{"compound": "CsCl-type TlBr", "space_group": "Pm-3m", "method": "r²SCANh", "bulk modulus [GPa]": 24, "experiment": "bulk modulus = 22.4 GPa"}
{"compound": "rhombohedral antimony telluride", "method": "SCAN, Reuss's bound, as under hydrostatic pressure", "bulk modulus [GPa]": 11, "experiment": "bulk modulus = 36.1 GPa (alpha, rhombohedral, powder, equation of state from earlier experiments)"}
{"compound": "niobium tin carbide MAX phase", "method": "PET-OMat, Reuss's bound at 300 K, on a structure that the potential relaxed and DFT didn't", "bulk modulus [GPa]": 141, "experiment": "bulk modulus = 180 GPa (MAX phase)"}
{"compound": "Na₃Li(SO₄)₂·6H₂O", "space_group": "R3c, rhombohedral", "method": "optB86b-vdW", "bulk modulus [GPa]": 33}
{"compound": "β-iron monoboride", "method": "PBE0", "bulk modulus [GPa]": 171, "experiment": "bulk modulus = 248 GPa (powder, X-ray diffraction in a diamond anvil cell to 24 GPa)"}
{"compound": "smithsonite (zinc carbonate)", "space_group": "R3̄c, rhombohedral", "method": "SCAN, Reuss's bound, as under hydrostatic pressure", "bulk modulus [GPa]": 134, "experiment": "bulk modulus = 124 GPa (compression equation of state)"}
{"compound": "cubic RbBH4", "space_group": "F-43m", "method": "r²SCAN+rVV10", "bulk modulus [GPa]": 16, "experiment": "RbBH4 (Fm-3m): bulk modulus = 14.5 GPa"}
{"compound": "1T-titanium diselenide", "method": "MS2", "bulk modulus [GPa]": 22}
{"compound": "AuGa₂", "space_group": "Fm3̄m, cubic", "method": "vdW-DF-cx", "bulk modulus [GPa]": 80}
{"compound": "Cr₂GaC (chromium gallium carbide)", "space_group": "P6₃/mmc, hexagonal", "method": "revPBE+D3", "bulk modulus [GPa]": 190, "experiment": "bulk modulus = 188 GPa (MAX phase)"}
{"compound": "PrAlO₃ (praseodymium aluminate)", "space_group": "R3̄c, rhombohedral", "method": "AM05", "bulk modulus [GPa]": 196}
{"compound": "wurtzite copper hydride", "method": "AM05", "bulk modulus [GPa]": 125, "experiment": "bulk modulus = 72.5 GPa (298 K, DAC XRD compression)"}
{"compound": "B₆O (boron suboxide)", "space_group": "R3̄m, rhombohedral", "method": "BLYP", "bulk modulus [GPa]": 219, "experiment": "bulk modulus = 181 GPa"}
{"compound": "spinel cobalt(II,III) oxide", "method": "BLYP", "bulk modulus [GPa]": 189, "experiment": "bulk modulus = 190 GPa"}
{"compound": "CoPt3", "space_group": "Pm-3m", "method": "B3LYP", "bulk modulus [GPa]": 185}
{"compound": "1T-vanadium diselenide", "method": "PBEsol, Reuss's bound, as under hydrostatic pressure", "bulk modulus [GPa]": 26, "experiment": "bulk modulus = 46.5 GPa (1T trigonal, 300 K, high-pressure powder x-ray diffraction)"}
{"compound": "wurtzite GaN", "space_group": "P63mc", "method": "PBEsol, Reuss's bound at 300 K, on the crystal relaxed again in that", "bulk modulus [GPa]": 183, "experiment": "bulk modulus = 188 GPa (hexagonal)"}
{"compound": "dwornikite (NiSO₄·H₂O)", "method": "r2SCAN", "bulk modulus [GPa]": 69, "experiment": "bulk modulus = 63.4 GPa (single crystal, single-crystal XRD in a diamond-anvil cell to 2.3 GPa)"}
{"compound": "BaMn₂P₂", "space_group": "I4/mmm, tetragonal", "method": "BEEF-vdW", "bulk modulus [GPa]": 50}
{"compound": "rock-salt RbCl", "space_group": "Fm-3m", "method": "rev-vdW-DF2", "bulk modulus [GPa]": 17, "experiment": "bulk modulus = 16.2 GPa (304 K)"}
{"compound": "rock-salt calcium telluride", "method": "PET-MAD, Reuss's bound at 300 K, on a structure that the potential relaxed and DFT didn't", "bulk modulus [GPa]": 39, "experiment": "bulk modulus = 41.8 GPa (high-pressure X-ray diffraction)"}
{"compound": "manganese aluminate spinel", "method": "r2SCAN", "bulk modulus [GPa]": 200, "experiment": "bulk modulus = 200 GPa (single crystal, Brillouin scattering)"}
{"compound": "AlTi4N3", "space_group": "P63/mmc", "method": "r2SCAN", "bulk modulus [GPa]": 213, "experiment": "bulk modulus = 216 GPa (powder, synchrotron X-ray diffraction in a diamond anvil cell to 55 GPa)"}
{"compound": "thenardite-type cadmium orthosilicate", "method": "r²SCAN+D4, Reuss's bound, as under hydrostatic pressure", "bulk modulus [GPa]": 127, "experiment": "bulk modulus = 119.5 GPa (by diffraction, on a single crystal)"}